DFT results

We ran LAK on tetragonal P4As in No. 139 and found that its calculated band gap is 0.00 eV.
When monoclinic SiGe2N4 in No. 11 (+2.25% shear strain between [001] and [010]) is calculated with DFT-PBEsol, the calculated smallest direct gap is 2.809 eV.
When hexagonal HfSiC2 in No. 186 is calculated with revPBE, the volume is 13.5 Å³/atom.
When monoclinic Co3PdTe4 in No. 10 (-1.2% biaxial strain in the (100) plane) is calculated with MACE-MPA-0 (machine-learned potential), the energy relative to the unstrained cell is 3.388 meV/atom and the mean in-plane stress, positive in tension is -2.403 GPa.
When rock-salt AgCl in No. 225 (+1.5% biaxial strain in the (110) plane) is calculated with MACE-MPA-0 (machine-learned potential), the volume is 22.4 Å³/atom. When unstrained AgCl (Fm-3m) is measured, the volume is 21.33 Å³/atom (diffraction).
When hexagonal Na2AgSn in No. 194 (on the lattice of Na2MgSn) is calculated with MACE-MPA-0 (machine-learned potential), the lowest optical phonon at the zone centre (negative if imaginary) is 33.24 cm⁻¹.
When trigonal WSSe in No. 164 is calculated with PBE+D3(BJ), the density is 8.769 g/cm³ and the mean distance to the nearest neighbour is 2.452 Å.
When hexagonal GdCu5 (+1% biaxial strain in the (0001) plane) is calculated with LDA+U, the density of states at the Fermi level is 0.612 states/eV per atom and the spin polarisation near the Fermi level is 15.93 %.
When rock-salt NbC in Fm-3m is calculated with DFT-PBE (remark: without LO-TO splitting), the top optical phonon is 522 cm-1. Measurements on it find a zone-centre TO phonon of 17 THz (zone-centre optical mode, TO and LO not distinguished).
We ran PET-MAD-S 1.6 (machine-learned potential) on trigonal HgZnSSe in No. 156 and found that its lowest optical phonon at the zone centre (negative if imaginary) is 18.01 cm⁻¹.
When a free-standing 2D crystal of Al3Se2S is calculated with DFT-PBE (remark: doubtful), the mean electron mass is 0.51 m_e.
We ran DFT-HSE06 on trigonal SnGe3 in No. 164 (+1.5% biaxial strain in the (0001) plane) (remark: doubtful: the step to a band edge, which was taken from another method's bands, may not hold here) and found that its calculated band gap is 0.00 eV.
When cubic Ga4Sb3Bi in No. 215 (+2.4% biaxial strain in the (001) plane, other dimensions held) is calculated with DFT (LDA), the density of states within about 0.2 eV of the Fermi level is 0.038 states/eV per atom.
When monoclinic NaLuAg8Sb4 in No. 12 is calculated with PET-OMAD-S (machine-learned potential), the lowest optical phonon at the zone centre (negative if imaginary) is 25.80 cm⁻¹.
We ran DFT-PBE on monoclinic FeZnO2 in No. 12 (remark: not the ground state) and found that its largest spin moment on one atom is 3.316 μB.
We ran DFT-PBE on orthorhombic Ga3AlAs4 in No. 38 (at 6 GPa) and found that its volume is 22.1 Å³/atom.
We ran DFT-PBEsol on Mo and found that its volume is 15.3 Å³/atom. As measured, it has a volume of 15.57 Å³/atom (diffraction).
When Li3NO4 in Pnma is calculated with DFT-PBE (remark: doubtful), the mean electron mass is 1.83 m_e.
When rock-salt LiCl in No. 225 (at 1.5 GPa) is calculated with DFT-r2SCAN, the melting point is 1159 K. In the lab, LiCl (cubic, Fm-3m) at ambient pressure shows a melting point of 614 °C.
We ran DFT-PBEsol on tetragonal Pr2CuS4 in No. 139 and found that its lattice constant a is 4.347 Å, its lattice constant c is 14.92 Å, its density is 5.579 g/cm³, its mean distance to the nearest neighbour is 2.489 Å, its shortest distance from Pr to its first shell of neighbours is 2.734 Å and its longest distance from Pr to its first shell of neighbours is 3.154 Å.
We ran vdW-DF-cx on tetragonal Ca2InTaO6 in No. 123 and found that its calculated smallest direct gap is 2.647 eV.
When orthorhombic ZrTi3O8 in No. 65 is calculated with MACE-MPA-0 (machine-learned potential), the volume is 11.3 Å³/atom.
We ran DFT-PBE on tetragonal Ga5P4As in No. 119 and found that its mean electron mass is 0.08 m_e.
When Er2HfMn20C6 in Fm-3m is calculated with DFT-PBE, the energy of formation is 0.04 eV/atom.